DFT results

PBEsol gives MgHg2Zn3Te6 (P3m1) (uniaxial strain ∥ [0001]: -3.6%, transverse dimensions constant) a strain energy Es of 10.86 meV per atom and a longitudinal stress in uniaxial tension (+) or compression (−) of -3.182 GPa.
rVV10 gives TiPb2S3Se3 (P3m1) a computed band gap of 0.0 eV.
HSE06 predicts that RbNaTe (P4/nmm) has a lattice parameter along the a axis of 5.179 Å, a lattice parameter c of 8.413 Å, a D_calc of 3.475 g/cm³ and a mean nearest-neighbour (NN) spacing of 3.338 Å.
r2SCAN predicts that ScTaP2 (P4/mmm) has a mean atomic volume of 17 Å³/atom.
PBEsol gives Lu2TaNbSe8 (P2) a formation energy of -1.0 eV/atom.
r2SCANh predicts that Li3BrICl (Cc) ((100) biaxial strain, ε = -0.75%) has a computed band gap of 5.7 eV.
PBEsol+DMFT predicts that CoRhAg2Te8 (C2/m) has a maximum dynamically screened moment of a d shell in the paramagnetic state of 0.103 Bohr magnetons, a max. instantaneous d moment of 1.345 Bohr magnetons and a QP mass enhancement of 1.075.
PBEsol predicts that NiSnO3 (R-3) (-0.75% [11-20] uniaxial strain) (remark: without LO-TO splitting) has a top zone-centre optical mode of 586 cm^-1.
r2SCAN+D3(BJ) gives In3GaSe4I4 (P1) a mean atomic volume of 34 Å³/atom.
rev-vdW-DF2 predicts that 3R-WS2 (R3m) (under 0.5 GPa) has a mean atomic volume of 18 Å³/atom. Measurements on WS2 (R3m) at ambient pressure find a volume of 17.74 Å³/atom (diffraction).
DSH+SOC gives RbIn2TlSe4 (P-6m2) ((10-10) biaxial strain, ε = +2%) a computed minimum direct energy gap of 1.848 eV.
r2SCAN predicts that Sn2PbSi (I-42d) (+2% [110] uniaxial strain) has a mean atomic volume of 33 Å³/atom.
PBEsol predicts that NbO2 (Pa-3) has a mean atomic volume of 11 Å³/atom. As measured, NbO2 (I41/a) has a volume of 11.68 Å³/atom (diffraction).
rVV10 predicts that ZrSe2I2 (C2/m) ((001) biaxial strain, ε = -1%) has a mean atomic volume of 32 Å³/atom.
r2SCAN predicts that Li5PS (P4/mmm) has a lattice parameter along the a axis of 4.065 Å, a lattice parameter c of 5.986 Å, a D_calc of 1.641 g/cm³, a mean nearest-neighbour (NN) spacing of 2.496 Å, a d_min(P–first shell) of 2.596 Å and a longest P bond length in the first coordination shell of 2.874 Å.
r2SCAN predicts that delta-AuSn has a min. optical phonon freq. at Γ (imag. as negative) of 48.96 cm^-1, an e-ph resistivity at room temperature (I ∥ ab) of 10.76 μΩ-cm, a c-axis resistivity due to electron-phonon scattering at room temperature of 14.83 μΩ-cm, a λep of 0.540 and an electron mean free path at room temperature of 9.787 nm. Experiment gives it a resistivity of 10 μΩ cm (nickel arsenide structure, 298 K, approximate).